PBE predicts that MgZn3O4 (P-43m) (-3% uniaxial strain along [001]) has a volumetric mass density of 4.813 g/cc, a mean NN distance of 1.989 angstrom, a shortest Zn–X distance (X in the first shell) of 2.004 angstrom, a longest Zn–X distance (X = first-shell neighbor) of 2.004 angstrom and a strain averaged over the two transverse directions of 1.276 %. PBEsol gives AgAlSn (I4mm, no. 107) a volumetric mass density of 7.122 g/cc, a mean NN distance of 2.862 angstrom, a lattice parameter along the a axis of 3.097 angstrom, a c of 12.33 angstrom and a mean Al-site bond distance (CN = 12) of 3.003 angstrom. PBEsol predicts that AuO3Y (R32, no. 155) has a volumetric mass density of 8.077 g/cc, a mean NN distance of 2.176 angstrom, a lattice parameter along the a axis of 5.445 angstrom, a c of 16.04 angstrom and a mean Au-site bond distance (CN = 6) of 2.214 angstrom. PBE gives AlCHfNb (P6_3mc, no. 186) a volumetric mass density of 8.271 g/cc and a mean NN distance of 2.387 angstrom. PBEsol predicts that As2Ga4NP (Ama2, no. 40) has a volumetric mass density of 5.288 g/cc, a mean NN distance of 2.148 angstrom, a lattice parameter along the a axis of 7.539 angstrom, a b lattice parameter of 7.540 angstrom and a c of 10.47 angstrom. PBE predicts that AuGeSc (P4_222, no. 93) has a volumetric mass density of 7.905 g/cc, a mean NN distance of 2.775 angstrom, a lattice parameter along the a axis of 6.433 angstrom and a c of 6.386 angstrom. PBE gives Ta2W3 (Fmmm, no. 69) a volumetric mass density of 17.95 g/cc, a mean NN distance of 2.758 angstrom, a lattice parameter along the a axis of 3.215 angstrom, a b lattice parameter of 4.605 angstrom, a c of 22.83 angstrom and a mean Ta-site bond distance (CN = 8) of 2.829 angstrom. PBEsol gives HgMnSSe (P3m1, no. 156) (remark: not the ground state) a volumetric mass density of 6.099 g/cc, a mean NN distance of 2.445 angstrom, a lattice parameter along the a axis of 4.146 angstrom, a c of 6.704 angstrom and a mean Mn-site bond distance (CN = 4) of 2.480 angstrom. rev-vdW-DF2 gives S2SnZn (P-6m2, no. 187) a volumetric mass density of 3.690 g/cc, a mean NN distance of 2.428 angstrom, a lattice parameter along the a axis of 3.840 angstrom, a c of 17.49 angstrom and a mean Sn-site bond distance (CN = 3) of 2.637 angstrom. PBEsol gives BaCaHf2O6 (Fm-3m) a volumetric mass density of 7.534 g/cc, a mean NN distance of 2.226 angstrom, a lattice parameter along the a axis of 8.222 angstrom and a mean Hf-site bond distance (CN = 6) of 2.055 angstrom. PBE gives O3SrZr (Imma, no. 74) a volumetric mass density of 5.302 g/cc, a mean NN distance of 2.193 angstrom, a lattice parameter along the a axis of 5.869 angstrom, a b lattice parameter of 8.239 angstrom, a c of 5.876 angstrom and a minimum pair distance r_min around Zr sites of 2.109 angstrom. When O3SrZr (Pnma) is measured, the density is 5.48 g/cm³. LDA gives LaYO3 (P3m1) a volumetric mass density of 6.426 g/cc, a mean NN distance of 2.292 angstrom, a lattice parameter along the a axis of 3.757 angstrom, a c of 5.830 angstrom and a mean Y-site bond distance (CN = 4) of 2.207 angstrom. r2SCAN gives SSe4Sn2Zn3 (Cm, no. 8) a volumetric mass density of 5.801 g/cc, a mean NN distance of 2.543 angstrom, a lattice parameter along the a axis of 12.05 angstrom, a b lattice parameter of 5.776 angstrom, a c of 8.654 angstrom and a β (conventional cell) of 132.0 degrees. PBEsol gives CoSi (P6_3/mmc, no. 194) a volumetric mass density of 6.007 g/cc, a mean NN distance of 2.295 angstrom, a lattice parameter along the a axis of 3.342 angstrom, a c of 4.975 angstrom and a minimum pair distance r_min around Co sites of 2.295 angstrom. Experiment gives CoSi (P213) a density of 6.582 g/cm³ (X-ray). PBE predicts that GdAu3Al7 (R-3c) has a volumetric mass density of 7.727 g/cc, a mean NN distance of 2.658 angstrom, a lattice parameter along the a axis of 8.121 angstrom, a c of 21.15 angstrom and a mean Gd-site bond distance (CN = 18) of 3.324 angstrom. Measurements on GdAu3Al7 (R-3c) find a = 8.038 Å (single crystal, 295 K, single-crystal X-ray diffraction). PBEsol predicts that rocksalt CdTe has a volumetric mass density of 7.386 g/cc, a mean NN distance of 2.999 angstrom, a lattice parameter along the a axis of 5.999 angstrom and a mean Cd-site bond distance (CN = 6) of 2.999 angstrom. When CdTe (zincblende, F-43m) is measured, the density is 5.8 g/cm³ (300 K). PBE predicts that MoW (R-3m, no. 166) has a volumetric mass density of 14.14 g/cc, a mean NN distance of 2.726 angstrom, a lattice parameter along the a axis of 3.003 angstrom, a c of 12.62 angstrom and a minimum pair distance r_min around W sites of 2.726 angstrom. LDA predicts that Fe4P (Pm-3m, no. 221) has a volumetric mass density of 6.610 g/cc, a mean NN distance of 2.165 angstrom, a lattice parameter along the a axis of 3.998 angstrom and a mean P-site bond distance (CN = 6) of 1.999 angstrom. When Fe4P (amorphous) is measured, the density is 7.13 g/cm³. PBEsol predicts that AlB2N2Sb (Cm) has a volumetric mass density of 3.679 g/cc, a mean NN distance of 1.674 angstrom, a lattice parameter along the a axis of 8.763 angstrom, a b lattice parameter of 2.608 angstrom, a c of 8.256 angstrom and a β (conventional cell) of 108.3 degrees. PBEsol gives yellow-phase CsI3Pb a volumetric mass density of 5.462 g/cc, a mean NN distance of 3.294 angstrom, a lattice parameter along the a axis of 10.43 angstrom, a b lattice parameter of 4.763 angstrom, a c of 17.65 angstrom and a minimum pair distance r_min around Pb sites of 3.080 angstrom. Experiment gives CsI3Pb (Pnma) a = 10.45, b = 4.796, c = 17.76 Å (295 K, diffraction, on the paper's own axes). PBE predicts that AlCoCuTi (Pmmm, no. 47) has a volumetric mass density of 6.250 g/cc, a mean NN distance of 2.526 angstrom, a lattice parameter along the a axis of 2.986 angstrom, a b lattice parameter of 4.075 angstrom, a c of 4.309 angstrom and a mean Cu-site bond distance (CN = 12) of 2.704 angstrom. r2SCAN gives Al3In5N8 (P1, no. 1) a volumetric mass density of 5.930 g/cc, a mean NN distance of 1.971 angstrom, a lattice parameter along the a axis of 5.794 angstrom, a b lattice parameter of 5.849 angstrom and a c of 6.752 angstrom. PBE gives AuCl4Na3 (I4/mmm, no. 139) a volumetric mass density of 3.733 g/cc, a mean NN distance of 2.816 angstrom, a lattice parameter along the a axis of 5.632 angstrom, a c of 11.44 angstrom and a mean Na-site bond distance (CN = 6) of 2.829 angstrom. r2SCAN predicts that Pa3Sb4 (I-43d, no. 220) (uniaxial [110] strain of +1%) has a volumetric mass density of 10.21 g/cc, a mean NN distance of 3.118 angstrom, a shortest Sb–X distance (X in the first shell) of 3.115 angstrom, a longest Sb–X distance (X = first-shell neighbor) of 3.462 angstrom and a strain averaged over the two transverse directions of -0.293 %. rev-vdW-DF2 gives C5GeSn4 (R3m, no. 160) a volumetric mass density of 6.491 g/cc, a mean NN distance of 2.120 angstrom, a lattice parameter along the a axis of 2.876 angstrom, a c of 65.09 angstrom and an average distance from the Sn site to its first coordination shell of 2.904 angstrom. PBE predicts that C15b Cu4MgSn (uniaxial [110] strain of +1.5%) has a volumetric mass density of 7.358 g/cc, a mean NN distance of 2.634 angstrom, a shortest Cu–X distance (X in the first shell) of 2.486 angstrom, a longest Cu–X distance (X = first-shell neighbor) of 2.558 angstrom and a strain averaged over the two transverse directions of -0.390 %. PBE gives Zr2Ge2SeO (P4mm) a volumetric mass density of 6.714 g/cc, a mean NN distance of 2.575 angstrom, a lattice parameter along the a axis of 3.492 angstrom, a c of 8.572 angstrom and a mean Se-site bond distance (CN = 5) of 2.770 angstrom. rVV10 gives AuO2 (P4_2/mnm, no. 136) (remark: doubtful) a volumetric mass density of 10.21 g/cc. PBE gives CoPd (P-6m2) a volumetric mass density of 10.23 g/cc, a mean NN distance of 2.636 angstrom, a lattice parameter along the a axis of 2.699 angstrom, a c of 4.253 angstrom and a mean Pd-site bond distance (CN = 12) of 2.668 angstrom. PBEsol gives Al4CoNiPt2 (P4/mmm, no. 123) a volumetric mass density of 9.831 g/cc, a mean NN distance of 2.576 angstrom, a lattice parameter along the a axis of 5.602 angstrom, a c of 3.314 angstrom and a mean Pt-site bond distance (CN = 8) of 2.582 angstrom. PBE gives MgN2Si (P3m1, no. 156) a volumetric mass density of 3.011 g/cc, a mean NN distance of 1.793 angstrom, a lattice parameter along the a axis of 3.108 angstrom, a c of 5.299 angstrom and an average distance from the Si site to its first coordination shell of 1.646 angstrom. In experiments on MgN2Si (Pna21), the density is 3140 kg/m³ (ceramic, 300 K). r2SCAN gives S2Se2TeZn5 (I-4m2, no. 119) a volumetric mass density of 4.998 g/cc, a mean NN distance of 2.425 angstrom, a lattice parameter along the a axis of 4.008 angstrom, a c of 27.99 angstrom and a mean Zn-site bond distance (CN = 4) of 2.447 angstrom.